We ran PBEsol on W3Zn2CdIn6 (Fmmm, no. 69) (at the lattice parameters of W3Zn2CdAl6) (remark: without LO-TO splitting) and found that its top zone-centre optical mode is 282 cm-1. We ran PBEsol on LuGaB2O6 (R-3) and found that its E_form is -2.69 eV/atom. We ran PET-OMat-S (machine-learned potential) on MnTlAl2 (I4/mmm, no. 139) (remark: not the ground state) and found that its E_form is 0.24 eV/atom. When ordered Cs0.5Na0.5MgSb (P-3m1, no. 164) (at the lattice parameters of CsNaCd2Sb2) is calculated with sX-LDA, the calculated lowest direct bandgap is 1.418 eV. We ran PBEsol on KLiMgSe2 (I-4m2) (remark: without LO-TO splitting) and found that its top zone-centre optical mode is 378 cm-1. We ran TM on LuCu4Ga (Cmmm, no. 65) and found that its DOS near E_F (about ±0.2 eV) is 0.462 states/eV per atom. We ran rVV10 on Mo2TiS3Se3 (P3m1) (on the lattice of Hf2TiS3Se3) and found that its lowest zone-centre optic mode frequency (negative when imaginary) is -71.64 cm-1. When W2CrFe (Fm-3m, no. 225) (at the lattice parameters of Ta2CrFe) is calculated with r2SCAN, the lowest zone-centre optic mode frequency (negative when imaginary) is 149.1 cm-1. When MnPbAl2 (I4/mmm, no. 139) is calculated with r2SCAN (remark: without LO-TO splitting), the top zone-centre optical mode is 233 cm-1. We ran PBEsol on GaAl3As3Bi (Pmm2, no. 25) (remark: without LO-TO splitting) and found that its top zone-centre optical mode is 360 cm-1. We ran HSE06 on WSn (P6/mmm, no. 191) and found that its calculated bandgap energy is 0.00 eV. When L10 AuCu (P4/mmm) is calculated with HSE12 (remark: without LO-TO splitting), the top zone-centre optical mode is 184 cm-1. We ran r2SCAN+SOC on Sc3Hf2ZrIr6 (C2/m) (remark: doubtful: it includes the strain energy of another functional's geometry) and found that its ScHfIr2–ScZrIr2 mixing energy (Cmmm endmembers as reference) is 0.366 meV per atom. When Ge2MgS2Te (P3m1, no. 156) is calculated with HSEsol+SOC, the calculated lowest direct bandgap is 0.774 eV. When Y2S2Se (R-3m) is calculated with PET-OMAD-S+D3(BJ) (machine-learned potential), the frequency of the highest optical mode at Γ in the computed cell is 304.5 cm-1. In experiments on Cu3N (cubic anti-ReO3, Pm-3m), the highest zone-centre phonon is 629.1 cm⁻¹ (film, FTIR reflectivity and transmissivity). We ran HSE06 on cuprous nitride (Pm-3m, no. 221) ((110) biaxial strain, ε = +1.6%) (remark: without LO-TO splitting) and found that its top zone-centre optical mode is 670 cm-1.